DFT results

| Formula | Symmetry | System | experiment | Method | Remark | Result |
|---|---|---|---|---|---|---|
| ordered HgS$_{0.8}$Se$_{0.2}$ | Cm | - | - | PBEsol | doubtful | formation energy from the elements -0.18 eV/atom |
| ScAlO3 | R32 | -2% uniaxial strain along [0001] | - | PBEsol | - | reciprocal of the direction-averaged inverse hole effective mass 1.108 m0; strain energy 3.392 meV atom⁻¹; uniaxial tensile stress (negative in compression) -5.089 GPa |
| Pt2Cu3Al5 | P4/mmm | - | - | PBE | - | atomic volume 14.0 Å3/atom |
| HfSiN$_2$O | Cm | constrained to the GeSiN$_2$O lattice | - | PBEsol | - | average nearest-neighbour interatomic distance 1.771 Å; average distance from the Hf site to its 4 nearest neighbors 2.006 Å |
| Fe$_2$Co | Fmmm | ε$_{biax}$ = -3% in the (001) plane | - | MACE-MPA-0 (machine-learned potential) | - | strain energy 28.19 meV atom⁻¹; average in-plane stress (tensile positive) -13.45 GPa |
| ordered PbS$_{0.5}$Se$_{0.25}$Te$_{0.25}$ | I$\bar{4}$m2 | - | - | PBE | doubtful: the gap is so narrow that the bands may be inverted | m$_e$* 0.15 m0 |
| AgLi$_3$Br$_4$ | R$\bar{3}$m | - | - | SevenNet-l3i5+D3(BJ) (machine-learned potential) | without LO-TO splitting | highest-frequency Γ mode without LO–TO splitting 331 cm-1 |
| CuCo2BiO4 | C2/m | - | - | MACE-MPA-0 (machine-learned potential) | without LO-TO splitting | highest-frequency Γ mode without LO–TO splitting 561 cm-1 |
| t-Bi$_2$Pt | - | - | band gap = 0 eV (trigonal layered, metallic, no gap) | PW91 | - | computed energy band gap 0.00 eV |
| ordered Ge$_{0.5}$Sn$_{0.5}$Se$_2$ | Imma | - | - | MACE-MPA-0 (machine-learned potential) | - | formation energy from the elements -0.24 eV/atom |
| PbCr$_3$ | Pm$\bar{3}$n | - | - | r2SCAN | doubtful; without LO-TO splitting | highest-frequency Γ mode without LO–TO splitting 261 cm-1 |
| Ge3Sn | P-3m1 | +1.6% biaxial strain in the (0001) plane | - | PBEsol | without LO-TO splitting | highest-frequency Γ mode without LO–TO splitting 267 cm-1 |
| IrRu$_2$NbO$_8$ | Imm2 | - | - | r2SCAN+D3(BJ)-ATM | - | formation energy from the elements -1.57 eV/atom |
| Ru$_3$MoHf$_2$Si$_3$ | Amm2 | - | - | r2SCAN | - | near-Fermi-level density of states (DOS, window half-width ≈ 0.2 eV) 0.554 states/eV per atom |
| Ni | Fm-3m | - | C12 = 150.8 GPa (0 K), C44 = 118.5 GPa (298 K), ordered moment = 0.6 μB (for Ni, reduced to saturation at 0 K) | PBEsol | - | c$_{12}$ 186.8 GPa; c$_{44}$ 152.4 GPa; largest local spin magnetic moment μ$_{spin}$ 0.649 μB |
| AlNiZr | P$\bar{6}$2m | ε$_{biax}$ = -3% in the (0001) plane | - | PET-MAD-S 1.6 (machine-learned potential) | - | atomic volume 15.9 Å3/atom |
| MgSiO$_3$ | R32 | +2.4% uniaxial deformation along [1$\bar{1}$00] | - | PBE | - | m$_e$* 0.37 m0 |
| Ti$_2$LuKO$_6$ | Amm2 | - | - | PBEsol | - | reciprocal of the direction-averaged inverse hole effective mass 1.548 m0 |
| Ga$_5$InSe$_6$ | Cm | - | - | r2SCAN+rVV10 | - | computed energy band gap 1.23 eV |
| hcp Zr | - | ε$_{biax}$ = +3% in the (10$\bar{1}$0) plane | unstrained Zr (P63/mmc): volume = 23.28 Å³/atom (diffraction) | MACE-MPA-0 (machine-learned potential) | - | atomic volume 24.2 Å3/atom |
| ordered Cs$_{0.5}$Na$_{0.5}$Cl | R$\bar{3}$m | ε$_{biax}$ = +1.5% in the (0001) plane | - | PBE | - | computed smallest direct gap 4.549 eV |
| ReCl$_6$ | R$\bar{3}$ | - | - | WC | - | near-Fermi-level density of states (DOS, window half-width ≈ 0.2 eV) 0.622 states/eV per atom; electron spin polarization in an energy window around E$_F$ 70.02 %; largest local spin magnetic moment μ$_{spin}$ 0.707 μB |
| Ti$_2$HfN$_3$ | P$\bar{3}$m1 | - | - | PBEsol | - | near-Fermi-level density of states (DOS, window half-width ≈ 0.2 eV) 0.362 states/eV per atom |
| ZrS$_3$ | P2$_1$/m | ε$_{biax}$ = -2% in the (001) plane | - | LDA | - | strain energy 8.248 meV atom⁻¹; average in-plane stress (tensile positive) -3.506 GPa |
| ordered ScIn$_{1.5}$Ga$_{1.5}$O$_6$ | R3 | constrained to the Sc$_2$Al$_3$In$_3$O$_{12}$ lattice | - | PBEsol | doubtful | reciprocal of the direction-averaged inverse hole effective mass 3.266 m0 |
| W2CoNiSi2 | R-3m | - | - | AM05 | - | magnetic moment per atom 0.20 μB per atom |
| NbHf$_3$N$_4$ | P4/mmm | - | - | MACE-MPA-0 (machine-learned potential) | - | c$_{44}$ 87.22 GPa; ν$_H$ 0.316; polycrystalline P-wave velocity 6.017 km s⁻¹; polycrystalline shear wave velocity 3.124 km s⁻¹; θ$_D$ from elastic constants 460.8 K |
| FeB-type HfSi | - | +1% uniaxial deformation along [100] | - | LDA | - | near-Fermi-level density of states (DOS, window half-width ≈ 0.2 eV) 0.238 states/eV per atom |
| Al$_2$InSb$_2$As | P3m1 | - | - | PBEsol+D3(BJ) | - | computed energy band gap 0.23 eV |
| Zr$_4$Hf$_2$CB$_5$ | P3m1 | - | - | SevenNet-0 (machine-learned potential) | - | c$_{44}$ 130.2 GPa; ν$_H$ 0.269; polycrystalline P-wave velocity 6.074 km s⁻¹; polycrystalline shear wave velocity 3.413 km s⁻¹; θ$_D$ from elastic constants 466.8 K |
| NbMo$_2$N$_3$ | P$\bar{6}$ | +0.75% uniaxial deformation along [0001] | - | MACE-MPA-0 (machine-learned potential) | - | strain energy 0.454 meV atom⁻¹; uniaxial tensile stress (negative in compression) 1.784 GPa |
| Mg3ZnO4 | Pm-3m | - | - | r2SCAN | - | m$_e$* 0.30 m0 |